GaPdAg (P6̄m2, no. 187) (same cell size and shape as MgPdGa) was studied in WC, where its theoretical band gap equals 0.00 eV.
Measurements on BN (hexagonal (α-BN), P63/mmc) at ambient pressure find a thermal conductivity of 2.9 W/(m K) (along c). r-BN (R3m) (at 4.5 GPa) was studied in rev-vdW-DF2, where its lowest optical phonon at the zone centre (negative if imaginary) equals 716.9 cm⁻¹ and its lattice thermal conductivity along the c axis at 300 K equals 26.93 W/(m K).
Within r2SCAN, BaAl2Se4 (I4/m) (on the lattice of BaFe2Se4) is found to have a theoretical smallest direct gap of 2.908 eV.
Within HSE06, InCr₂ (I4/mmm, no. 139) is found to have a volume of 14.2 Å³/atom.
Within PBEsol+D3, BiSr₄Te₂Br (I4/mmm, no. 139) is found to have a volume of 35.2 Å³/atom.
Cs2HgCl (Cmcm) was studied in PBEsol (remark: without LO-TO splitting), where its highest zone-center phonon equals 117 cm-1.
Within HSE06, PdBaTe (F4̄3m, no. 216) is found to have a theoretical smallest direct gap of 1.439 eV.
Within HISS, BiYNa₂Te₃Se (Pm, no. 6) (-2% equibiaxial strain in (010)) is found to have a theoretical band gap of 2.26 eV.
YSI (R3̄m, no. 166) was studied in r²SCAN+D3(BJ), where its formation energy equals -2.24 eV/atom.
Within LDA, InAuTi (F4̄3m, no. 216) is found to have a hole mass (harmonic mean over directions) of 0.964 m_e, a shear modulus (Hill average) of 48.93 GPa, a Young's modulus (Hill average) of 130.6 GPa, an elastic constant C11 of 179.3 GPa and an elastic constant C12 of 107.5 GPa.
Within PBEsol, InCdNO (Pmc2₁, no. 26) (remark: without LO-TO splitting) is found to have a highest zone-center phonon of 584 cm-1.
In the lab, unstrained Ru2SrO6 (layered hexagonal, Ru honeycomb, P-31m) shows a highest zone-centre phonon of 632.5 cm⁻¹ (powder, 300 K, polarized Raman). Ru₂SrO₆ (P3̄1m, no. 162) (+0.75% shear, axes [11̄00] and [0001]) was studied in r2SCAN (remark: without LO-TO splitting), where its highest zone-center phonon equals 668 cm-1.
Measurements on HfSrO3 (orthorhombic perovskite, Pnma) find a static permittivity of 26.2 (300 K, parallel-plate capacitance). Within r2SCAN, HfSrO₃ (Cmcm, no. 63) is found to have a static dielectric constant of 35.9.
Within r2SCAN, Pb₄SSe₂Te (R3m, no. 160) (remark: without LO-TO splitting) is found to have a highest zone-center phonon of 198 cm-1.
RbLiBr2 (Immm) (-1.5% uniaxial strain along [100]) was studied in HSE06, where its theoretical smallest direct gap equals 5.473 eV.
Within r2SCAN, Al₂Ga₃LuP₆ (P3m1, no. 156) is found to have a volume of 21.7 Å³/atom.
PdIrO₄ (Cmmm, no. 65) (+2.25% biaxial (001) strain at constant perpendicular cell length) was studied in r2SCAN, where its mean distance to the nearest neighbour equals 1.976 Å, its shortest distance from Pd to its first shell of neighbours equals 2.036 Å and its longest distance from Pd to its first shell of neighbours equals 2.067 Å.
BiCa₃BaTe₂Br (Immm, no. 71) was studied in HSE06, where its density equals 4.663 g/cm³, its mean distance to the nearest neighbour equals 3.171 Å, its lattice constant a equals 6.424 Å, its lattice constant b equals 6.665 Å, its lattice constant c equals 13.34 Å and its mean distance from Ba to its 6 nearest neighbours equals 3.340 Å.
Within r2SCAN, SrYSi2 (Amm2) is found to have a density of states within about 0.4 eV of the Fermi level of 0.546 states/eV per atom and an energy of mixing from YSi and SrSi in the Cmcm structure of 107.6 meV/atom.
PdPt5Ge3 (Amm2) was studied in PBEsol, where its volume equals 15.2 Å³/atom.
Within r²SCAN+SOC, NiPd₂Sc₃ (P4/mmm, no. 123) (-2% [110] uniaxial strain) is found to have a volume of 17.0 Å³/atom.
Within MACE-MPA-0 (machine-learned potential), In₂AuNb (P4/mmm, no. 123) is found to have a lowest optical phonon at the zone centre (negative if imaginary) of 69.47 cm⁻¹.
Within LDA, PtRhMo (I4mm, no. 107) is found to have a formation energy of -0.28 eV/atom.
V₄TaZr₃Ge₄ (I4mm, no. 107) was studied in PET-MAD-S 1.6 (machine-learned potential), where its lowest optical phonon at the zone centre (negative if imaginary) equals 87.35 cm⁻¹.